- Cd₄Hg₂SSe₅ [No. 156]: DFT-PBE formation energy -0.5 eV per atom
- ordered Si₀.₅Ge₀.₅ [No. 40], under uniaxial strain of -1% in the [010] direction: DFT-PBEsol lowest optical phonon at the zone centre (negative if imaginary) 63.75 cm⁻¹
- cubic Laves phase TaCo₂: DFT-r2SCAN largest spin moment on one atom 1.443 μB
- Ru5Ir [P-6m2]: DFT (LDA) (remark: doubtful: the k-mesh, or the interpolation on it, may be too coarse) density of states within about 0.2 eV of the Fermi level 0.801 states/eV per atom
- Mo3InTe3 [P63/m]: DFT (LDA) shear modulus (Hill average) 28.02 GPa, Young's modulus (Hill average) 70.00 GPa, elastic constant C11 53.73 GPa, elastic constant C12 21.73 GPa, elastic constant C13 32.48 GPa, elastic constant C33 217.8 GPa
- GeSiO4 [P21/c]: DFT-PBEsol lattice constant a 5.120 Å, lattice constant b 4.322 Å, lattice constant c 5.119 Å, density 5.287 g/cm³, mean distance to the nearest neighbour 1.787 Å, β of the conventional cell 114.0 °
- delafossite CuAlO₂ [No. 166], +0.8% equibiaxial strain in (0001): DFT-PBE calculated smallest direct gap 2.642 eV
- marcasite-type RuAs₂, under uniaxial strain of +0.75% in the [010] direction: GW (G0W0@PBE) calculated band gap 0.8 eV; vs measured: unstrained RuAs2 (Pnnm): band gap 0.69 eV (powder, temperature-dependent resistivity)
- TiIn₂Bi₂As [No. 187]: PBE+D3(BJ) (remark: not the ground state) density 6.488 g/cm³, mean distance to the nearest neighbour 2.704 Å, lattice constant a 4.537 Å, lattice constant c 11.06 Å, mean distance from the Ti site to its 3 nearest neighbours 2.620 Å
- RhCo [No. 187]: DFT-PBE (remark: doubtful: it includes the strain energy of another functional's geometry) formation energy 0.1 eV per atom
- Al6P2As3Sb [Cm], -0.8% uniaxial strain along [001]: GFN1-xTB (tight binding) (remark: without LO-TO splitting) highest zone-center phonon 411 cm⁻¹
- cubic SrTiO3 [Pm-3m], -1% uniaxial strain along [110]: DFT-PBEsol volume 12 Å³ per atom; vs measured: unstrained SrTiO3 (Pm-3m): volume 11.85 Å³/atom (diffraction)
- Ga3AlAs4 [Amm2]: GFN1-xTB (tight binding) (remark: without LO-TO splitting) highest zone-center phonon 317 cm⁻¹
- CuGaS₂ [No. 156], -3% equibiaxial strain in (0001): DFT-PBE lattice constant a 3.702 Å, lattice constant c 6.368 Å, density 4.337 g/cm³, mean distance to the nearest neighbour 2.260 Å, shortest distance from Cu to its first shell of neighbours 2.260 Å, longest distance from Cu to its first shell of neighbours 2.310 Å; vs measured: unstrained CuGaS2 (gallite, I-42d): density 4.35 g/cm³ (calculated from X-ray cell)
- Zn₄InGaO₇ [No. 194], -1.2% equibiaxial strain in (0001): PET-OMat-S (machine-learned potential) energy relative to the unstrained cell 2.754 meV/atom, mean in-plane stress, positive in tension -3.046 GPa
- rock-salt LiBr: DFT-PBE volume 21 Å³ per atom; vs measured: volume 20.81 Å³/atom (diffraction)